DFT results

cinnabar-type CdTe, using the HgTe cell parameters | DFT (PBE) | bulk modulus: 32 GPa; vs observed: unstrained CdTe (F-43m): bulk modulus 42.1 GPa
bcc Fe [Im-3m], -2.4% uniaxial strain along [001] | CHGNet 0.3.0 (machine-learned potential) | volume: 11.5 Å³ per atom; vs observed: unstrained Fe (Im-3m): volume 11.70 Å³/atom (8 K, diffraction)
hafnium cobalt iridium silicide (HfCoIrSi2) [No. 67] | DFT (PBEsol) | density of states within about 0.2 eV of the Fermi level: 0.451 states/eV per atom | spin polarisation near the Fermi level: 7.60 % | largest spin moment on one atom: 0.197 μB
In2AlAs2Sb [P3m1], at 1 GPa | DFT (r2SCAN) | calculated band gap: 0.00 eV
ordered TiW0.5Mo0.5C2 [No. 12] | PET-MAD-S 1.6 (machine-learned potential) | shear modulus (Hill average): 148.7 GPa | Young's modulus (Hill average): 375.0 GPa | Poisson's ratio (Hill average): 0.261 | longitudinal speed of sound in a polycrystal: 7.307 km/s | transverse speed of sound in a polycrystal: 4.156 km/s | elastic Debye temperature: 634.0 K
Ba2ZrTiO6 [P4/mmm], +0.5% uniaxial strain along [001] | DFT (PBEsol) | lattice constant a: 4.101 Å | lattice constant c: 8.182 Å | density: 6.152 g/cm³ | mean distance to the nearest neighbour: 2.177 Å | shortest distance from O to its first shell of neighbours: 1.949 Å | longest distance from O to its first shell of neighbours: 2.141 Å
β-MoHg2O4 [No. 14], uniaxial strain ∥ [001]: +1.6% | rev-vdW-DF2 (remark: doubtful) | electron effective mass: 1.36 electron masses
Be3Cd3S5Se [No. 156], uniaxial strain ∥ [0001]: -1% | HSE06@PBE | calculated band gap: 2.72 eV